crystal	symmetry	experiment	theory	result
ScRh₃	Pm-3m	a = 3.898 Å (ordered Cu3Au type)	RPBE	lattice parameter along the a axis 3.956 Å
cryolite (sodium aluminum fluoride)	-	a = 5.414 Å (monoclinic alpha phase, 295 K, P21/n setting, diffraction, on the paper's own axes)	rev-vdW-DF2	lattice parameter along the a axis 5.415 Å; lattice parameter b 5.635 Å; c-axis length 9.469 Å; lattice angle β 124.60 degrees
η-TiNi₃	-	a = 5.11, c = 8.33 Å (DO24)	HSEsol	lattice parameter along the a axis 4.988 Å; c-axis length 8.163 Å
Zr₂Co	I4/mcm	a = 6.36, c = 5.514 Å (303 K, powder XRD)	DFT-LDA	lattice parameter along the a axis 6.206 Å; c-axis length 5.323 Å